First-principles data

When Sb replacing Se (site 1 of 3) in triclinic S₅Se₃Sn₄ (space group P1, #1) (1 in 6) is calculated with PBE+D3(BJ), the unit cell dimension a is 3.727 Å, the lattice parameter b is 6.392 Å, the c lattice constant is 12.54 Å, the average bond length at the dopant site (3 nearest neighbors) is 2.988 Å and the change in average atomic volume is 0.221 %.

We ran DFT-PBE on triclinic AgBa₂Cu₂NaO₄ (space group P1̄, #2) and found that its computed energy gap is 1.5 eV.

When the (110) surface of RbCl (space group Pm-3m) (13.7 Å film) is calculated with PBE+D3(BJ), the EA is 1.1 eV. Experimentally, RbCl (Fm-3m) has an electron affinity of 0.5 eV (film, photoelectric yield with synchrotron radiation).

We ran DFT-r2SCAN on 4H-Ge(0001) (space group P6₃/mmc, #194) (6.6 Å film, hydrogen-capped) and found that its ionization potential is 4.8 eV.

We ran HSE06@PBE on HfZrO4 (space group Pmmn) and found that its computed minimum direct band gap is 6.270 eV.

When Pb replacing Sn in C15b Laves phase Cu₄MgSn (1 in 4) is calculated with DFT-PBE, the near-Fermi-level density of states (DOS, window half-width ≈ 0.4 eV) is 0.201 states/eV per atom.

We ran DFT-PBEsol on a neutral Ta vacancy in hexagonal C₂SiTa (space group P6₃mc, #186) (32-atom cell, from the pure elements) and found that its formation energy is 3.8 eV.

When monoclinic AlIn₂P₃(010) (space group Cc, #9) (3.5 Å film) is calculated with DFT-r2SCAN, the EA is 3.2 eV.